{"formula": "HfZrWC", "sg": "P-6m2", "case": "uniaxial [0001] strain of -3%", "xc": "r2SCAN", "volume [Å³/atom]": 16.1}
{"formula": "MgCd5S3Te3", "sg": "Pm", "case": "(001)-plane biaxial strain: +1.2%", "xc": "PET-OMat-S (machine-learned potential)", "volume [Å³/atom]": 30.7}
{"formula": "W3MoSe6Te2", "sg": "Pm", "case": "-0.8% biaxial strain in the (001) plane", "xc": "PBE+D3(BJ)", "volume [Å³/atom]": 20.7}
{"formula": "MnVPAs", "sg": "P3m1", "xc": "MACE-MPA-0 (machine-learned potential)", "volume [Å³/atom]": 13.8}
{"formula": "In2ScGaO6", "sg": "P-6m2", "xc": "MACE-MPA-0 (machine-learned potential)", "volume [Å³/atom]": 12.6}
{"formula": "HfTi6C7", "sg": "R-3m", "case": "P = 8 GPa", "xc": "GFN1-xTB (tight binding)", "volume [Å³/atom]": 9.8}
{"formula": "In2B3N3P2", "sg": "Cm", "xc": "PBE", "volume [Å³/atom]": 11.9}
{"formula": "wurtzite SiGe", "sg": "P63mc", "case": "+1.5% biaxial strain in the (0001) plane", "xc": "GFN1-xTB (tight binding)", "volume [Å³/atom]": 23.7}
{"formula": "MgCdCo2O4", "sg": "Pm", "xc": "PBE", "volume [Å³/atom]": 13.2}
{"formula": "TaNbC2", "sg": "P-6m2", "xc": "PBEsol", "volume [Å³/atom]": 12.9}
{"formula": "Sc4Te2Se", "sg": "R-3m", "xc": "PET-MAD-S 1.6 (machine-learned potential)", "volume [Å³/atom]": 24.5}
{"formula": "Pt2PdGe2", "sg": "Amm2", "case": "at 2.5 GPa", "xc": "PBEsol", "volume [Å³/atom]": 15.8}
{"formula": "CdHg3Zn2O6", "sg": "P3m1", "xc": "r2SCAN", "volume [Å³/atom]": 15.3}
{"formula": "AlB2-type TaB2", "sg": "P6/mmm", "lab value": "volume 8.81 Å³/atom (diffraction)", "xc": "LDA", "volume [Å³/atom]": 8.9}
{"formula": "CdZnTe2", "sg": "R3m", "xc": "LDA", "volume [Å³/atom]": 30.0}
{"formula": "TiMo2N3", "sg": "P63/mmc", "xc": "PBE", "volume [Å³/atom]": 9.9}
{"formula": "TaNbRe2", "sg": "C2/m", "xc": "r2SCAN", "volume [Å³/atom]": 16.1}
{"formula": "Si5C4Ge", "sg": "I-4m2", "case": "+0.5% uniaxial strain along [001]", "xc": "r2SCAN", "volume [Å³/atom]": 12.0}
{"formula": "ZrAg", "sg": "P4/mmm", "lab value": "ZrAg (P4/nmm): volume 19.85 Å³/atom (diffraction)", "xc": "r2SCAN", "volume [Å³/atom]": 19.6}
{"formula": "TiGe", "sg": "P63/mmc", "case": "initially P63/mmc", "xc": "r2SCAN", "volume [Å³/atom]": 21.4}
{"formula": "CdHgSSe", "sg": "P3m1", "case": "uniaxial [0001] strain of +0.8%", "xc": "MACE-MPA-0 (machine-learned potential)", "volume [Å³/atom]": 28.7}
{"formula": "hexagonal La2O3", "sg": "P-3m1", "case": "(0001)-plane biaxial strain: -2%", "lab value": "unstrained La2O3 (Ia-3): volume 18.62 Å³/atom (diffraction)", "xc": "PBEsol", "volume [Å³/atom]": 15.7}
{"formula": "Zr2Ga3Al3", "sg": "I-4m2", "case": "(001)-plane biaxial strain: +0.8%", "xc": "PBEsol", "volume [Å³/atom]": 17.0}
{"formula": "NiFe", "sg": "P4/mmm", "xc": "EAM (force field)", "volume [Å³/atom]": 11.3}